Computed values

HSE06 predicts that rhombohedral AlGaBa2 [#160] (+3% biaxial strain parallel to (0001)) has an energy relative to the unstrained cell of 15.00 meV/atom and a mean in-plane stress, positive in tension of 1.836 GPa. WC predicts that LiAgSr2As2 [P-4m2] (remark: doubtful: it includes the strain energy of another functional's geometry) has an energy of mixing from LiSrAs and AgSrAs in the P4/nmm structure of -22.17 meV/atom. HSE06 predicts that monoclinic Cd2Cs2SPo2 [#12] ([001] axis strained uniaxially by +2%) has a longest distance from Cs to its first shell of neighbours of 3.452 Å and a mean transverse strain of -0.479 %. r²SCAN gives FrNa2I2Br [Cm] a lowest optical phonon at the zone centre (negative if imaginary) of 24.04 cm⁻¹, a mean electronic relative permittivity of 2.981 and a long-wavelength refractive index (mean over directions) of 1.726. HSE06 gives monoclinic CdAg2GeS3Se [#8] a lowest optical phonon at the zone centre (negative if imaginary) of 39.08 cm⁻¹. HSE12s gives tetragonal Sn2PtSrSi [#107] a calculated band gap of 0.0 eV. r²SCAN gives rhombohedral NiCo2Ge2 [#160] ([11-20] axis strained uniaxially by -1.6%) a lattice constant a of 3.895 Å, a lattice constant c of 13.58 Å, a density of 9.113 g/cm³, a mean distance to the nearest neighbour of 2.341 Å, a shortest distance from Ni to its first shell of neighbours of 2.347 Å and a longest distance from Ni to its first shell of neighbours of 3.046 Å. r²SCAN predicts that tetragonal Cd2Rb2F4BrCl [#107] (external pressure of 0.5 GPa) has a volume of 23 Å³/atom. r2SCAN+SOC gives tetragonal GaTi2HfB [#123] a volume of 16 Å³/atom. PET-OMat-S (machine-learned potential) gives orthorhombic GaInNa2H4 [#38] ([001] axis strained uniaxially by +0.8%) a lowest optical phonon at the zone centre (negative if imaginary) of 46.46 cm⁻¹. r²SCAN gives monoclinic SnSrSe2 [#8] a volume of 30 Å³/atom. PET-MAD-S 1.6 (machine-learned potential) gives orthorhombic Pt2Ta [#71] an energy of formation of -0.8 eV/atom. PBEsol gives cubic AlLu3 [#221] (remark: without LO-TO splitting) a top optical phonon of 205 cm-1. When AlAsO4 (P3121) is measured, the volume is 13.63 Å³/atom (293 K, diffraction). PBEsol predicts that orthorhombic aluminum orthoarsenate [#65] has a volume of 9 Å³/atom. As measured, WS2 (R3m) has an optical gap of 2.07 eV (3R). HSE12s gives rhombohedral tungsten(IV) sulfide a calculated band gap of 1.5 eV. rev-vdW-DF2 predicts that tetragonal HgLuYO2 [#107] has a calculated band gap of 0.0 eV. GAM predicts that orthorhombic AlIn3As2Sb2 [#25] has a shear modulus (Hill average) of 23.82 GPa, a Young's modulus (Hill average) of 59.16 GPa, a Poisson's ratio (Hill average) of 0.242, a Vickers hardness (empirical estimate) of 3.596 GPa, a longitudinal speed of sound in a polycrystal of 3.796 km/s and a transverse speed of sound in a polycrystal of 2.215 km/s. SCAN gives NbSiC2 [P63mc] an energy of formation of 0.1 eV/atom. PBEsol gives rhombohedral GaSc3O6 [#148] a static permittivity of 15. PET-OMAD-S (machine-learned potential) predicts that PdRhO2 delafossite has a volume of 12 Å³/atom. PBEsol+D3 gives orthorhombic Ga5P4Sb [#44] an energy of formation of -0.3 eV/atom. r2SCAN+D3(BJ)-ATM predicts that orthorhombic calcium metastannate [#63] has a lowest optical phonon at the zone centre (negative if imaginary) of 90.58 cm⁻¹, a mean electronic relative permittivity of 3.911 and a long-wavelength refractive index (mean over directions) of 1.978. HSE06 gives cubic CdIr7 [#225] (remark: doubtful) a density of states within about 0.2 eV of the Fermi level of 0.538 states/eV per atom. HSE06 gives tetragonal AuLaOSe [#129] a calculated band gap of 1.3 eV.